YCrGe3 in P63/mmc by WC => net magnetization 0.26 Bohr magnetons per atom
KBiO2 in No. 166 by PBE+D3(BJ) => me* 0.33 m0
ordered AlSb0.25P0.75 in No. 215, uniaxially strained by -1% along [001] by GGA-PBEsol (remark: without LO-TO splitting) => highest-frequency Γ mode without LO–TO splitting 407 cm⁻¹
Cu4InBi in No. 187, pressure: 4 GPa by GGA-PBE => near-Fermi-level density of states (DOS, window half-width ≈ 0.2 eV) 0.327 states/eV per atom
Li2Hf2O5 in No. 123 by MACE-MPA-0 (machine-learned potential) => minimum optical phonon frequency ω_min at the Γ point (imaginary modes negative) -210.8 cm⁻¹
manganese aluminate spinel in No. 227 by DFT-LDA => net magnetization 0.00 Bohr magnetons per atom
rock-salt magnesium sulfide, +2.25% equibiaxial strain in (111), other strain components zero by GGA-PBE => me* 0.35 m0
Fe3Co2Cu7 in No. 115, pressure: 8 GPa by GGA-PBEsol => a-axis length 3.545 Å, unit cell dimension c 10.38 Å, density 9.293 g/cm3, average nearest-neighbor distance 2.450 Å, distance from cobalt to the closest atom in its first coordination shell 2.424 Å, maximum distance from Co to its first-shell neighbors 2.507 Å
α-magnesium chloride, +2.4% equibiaxial strain in (0001), other strain components zero by PBE+D3(BJ) => elastic strain energy 6.678 meV atom⁻¹, avg. in-plane stress (+ = tension) 1.966 GPa
Na2AgF4 in No. 65 by SevenNet-0 (machine-learned potential) => enthalpy of formation -1.99 eV/atom
GaAlN2 in P3m1 by HSE06 hybrid DFT => computed electronic band gap 3.72 eV
HgAlO2 in No. 166 by GGA-PBEsol => a-axis length 2.881 Å, unit cell dimension c 19.31 Å, density 9.317 g/cm3, average nearest-neighbor distance 2.142 Å, distance from aluminum to the closest atom in its first coordination shell 1.923 Å, maximum distance from Al to its first-shell neighbors 1.923 Å
MnLi2Sn in No. 225 by GGA-PBE (remark: without LO-TO splitting) => highest-frequency Γ mode without LO–TO splitting 367 cm⁻¹
InBNP in P3m1, on the lattice of GaBNP by GGA-PBE => shear modulus (VRH average) 47.71 GPa, isotropic Young's modulus in the Voigt–Reuss–Hill (VRH) scheme 134.2 GPa, C11 352.4 GPa, C12 151.2 GPa, C13 149.0 GPa
Sr2TaSnO6 in No. 123, pressure: 5 GPa by DFT-LDA => near-Fermi-level density of states (DOS, window half-width ≈ 0.2 eV) 0.392 states/eV per atom
V3Pt in Pm-3n by LAK => enthalpy of formation -0.50 eV/atom
MnBi2S4, ultrathin sheet by WC => ionization potential 5.51 eV
gadolinium oxybromide (GdOBr) in No. 129, under biaxial strain of -2% in the (001) plane by HSE06 hybrid DFT => net magnetization 2.33 Bohr magnetons per atom
BaAl2HfO6 in No. 123, pressure: 5 GPa by GGA-PBEsol => volumetric change -2.323 %
CsCdAs3O6 in No. 146 by PBE0@PBE => computed electronic band gap 4.57 eV
TaCo in No. 221 by GGA-PBE (remark: not the ground state) => net magnetization 0.88 Bohr magnetons per atom
CoCu in No. 156, under biaxial strain of -1% in the (0001) plane by GGA-PBE => computed electronic band gap 0.00 eV
Mo3VTe8 in P-6m2, +3% biaxial strain in the (0001) plane by rev-vdW-DF2 => a-axis length 3.652 Å, unit cell dimension c 27.30 Å, density 7.161 g/cm3, average nearest-neighbor distance 2.745 Å, distance from molybdenum to the closest atom in its first coordination shell 2.754 Å, maximum distance from Mo to its first-shell neighbors 2.755 Å
theta-tantalum nitride, uniaxially strained by +1.2% along [0001] by GGA-PBE => near-Fermi-level density of states (DOS, window half-width ≈ 0.2 eV) 0.034 states/eV per atom, elastic strain energy 3.645 meV atom⁻¹, stress along the uniaxial loading direction (positive for tension) 8.820 GPa
GeBi2SeTe3, ultrathin sheet by DFT-LDA (remark: doubtful) => electron affinity 5.20 eV
SiC in P63/mmc by r2SCAN+D3(BJ) => cell volume per atom 16.2 Å3/atom [observed: SiC (R3m): volume = 10.33 Å³/atom (diffraction)]
In in Fm-3m by GGA-PBEsol (remark: doubtful: the k-mesh, or the interpolation on it, may be too coarse) => near-Fermi-level density of states (DOS, window half-width ≈ 0.2 eV) 0.440 states/eV per atom, Fermi velocity averaged over the Fermi surface 14.40 10⁵ m/s
CoPt2RuSi4 in No. 6, pressure: 6 GPa by r2SCAN meta-GGA => a-axis length 5.394 Å, cell length b 3.272 Å, unit cell dimension c 6.085 Å, density 10.24 g/cm3, average nearest-neighbor distance 2.332 Å, distance from silicon to the closest atom in its first coordination shell 2.274 Å
HfSn3Se8 in No. 115, pressure: 8 GPa by PBE+D3(BJ) (remark: doubtful: the average over energy may be far from the value at the Fermi level itself, and can even change the other way) => near-Fermi-level density of states (DOS, window half-width ≈ 0.4 eV) 0.223 states/eV per atom
MoSe2, sheet, on the lattice of MoS2 by HSE06@PBE => computed direct gap Eg,dir 2.591 eV
GdCuAl in No. 194 by GGA-PBEsol => computed electronic band gap 0.00 eV
Ba3HfPb2O9 in No. 38, in the unit cell of Ba3HfTi2O9 by r2SCAN meta-GGA => computed electronic band gap 0.77 eV